Computed values

## Mg3PdCu8 (space group P-4m2, no. 115), shear strain of +2.25% between the [100] and [001] directions
DFT (PBEsol) results
mean nearest-neighbour (NN) spacing: 2.531 Å
shortest Cu–neighbor distance in the first coordination shell: 2.404 Å
longest Cu bond length in the first coordination shell: 2.901 Å

## petedunnite (CaZnSi2O6), shear strain of +2.25% between the [100] and [010] directions
DFT (PBEsol) results
reciprocal of the direction-averaged inverse hole effective mass: 2.509 m_0
strain energy per atom: 0.908 meV/atom
shear stress component: 1.159 GPa

## YAsSe2Te2 (space group P-6m2)
r²SCAN+SOC results
density of states N(E) averaged over approximately E_F ± 0.2 eV: 0.567 states/eV per atom

## h-tungsten trioxide (space group P6/mmm, no. 191)
BLYP results
atomic volume: 15.7 Å3/atom
lab value: volume 14.99 Å³/atom (diffraction)

## CuFeHf2O6 (space group R3, no. 146)
r²SCAN+rVV10 results
remark: doubtful: it includes the strain energy of another functional's geometry
E_f: -2.62 eV atom⁻¹

## CdHgZn2S4 (space group P3m1, no. 156), ordering with P3m1 symmetry, 10% of pairs unlike
HSE06@PBE results
computed E_g: 1.28 eV

## In2PAs (space group R3m, no. 160)
PET-OMat-S (machine-learned potential) results
remark: without LO-TO splitting
highest Γ-point phonon frequency: 304 cm-1

## RbPb2PBr2 (space group P-6m2, no. 187)
RPBE results
effective mass of electrons: 0.21 m_0

## In2Ga3AlP6 (space group Cm)
DFT (PBEsol) results
effective mass of electrons: 0.17 m_0

## SiO2 (silica) (space group Ama2, no. 40), biaxial ε_∥ = -1%, (100) plane
DFT (PBEsol) results
ε_s: 3.9
lab value: unstrained SiO2 (amorphous, vitreous silica): static permittivity 3.8 (293 K)

## K2NiVF8 (space group P2/c)
PBE+U results
unit-cell edge length a: 7.745 Å
b lattice parameter: 6.043 Å
c-axis lattice parameter: 10.86 Å
angle β between the conventional lattice vectors a and c: 134.5 degrees

## GaSc2N3 (space group Immm, no. 71)
DFT (PBE) results
computed min. direct gap: 1.710 eV

## IrSi (iridium monosilicide) (space group F-43m, no. 216), under 12 GPa
DFT (PBE) results
atomic volume: 17.9 Å3/atom
lab value: IrSi (Pnma) at ambient pressure: volume 13.99 Å³/atom (diffraction)

## cubic diamond (carbon), under 9 GPa
PET-MAD-S 1.6 (machine-learned potential) results
atomic volume: 5.5 Å3/atom
lab value: C (Fd-3m) at ambient pressure: volume 5.67 Å³/atom (293 K, diffraction)

## Mo2SSe3 (space group P-3m1, no. 164), ordering with P-3m1 symmetry, 20% of pairs unlike
PBE+D3(BJ) results
mass density: 6.681 g/cm^3
mean nearest-neighbour (NN) spacing: 2.486 Å
unit-cell edge length a: 3.244 Å
c-axis lattice parameter: 25.13 Å

## GeBi3SbTe7 (space group P3m1)
rev-vdW-DF2 results
reciprocal of the direction-averaged inverse hole effective mass: 0.080 m_0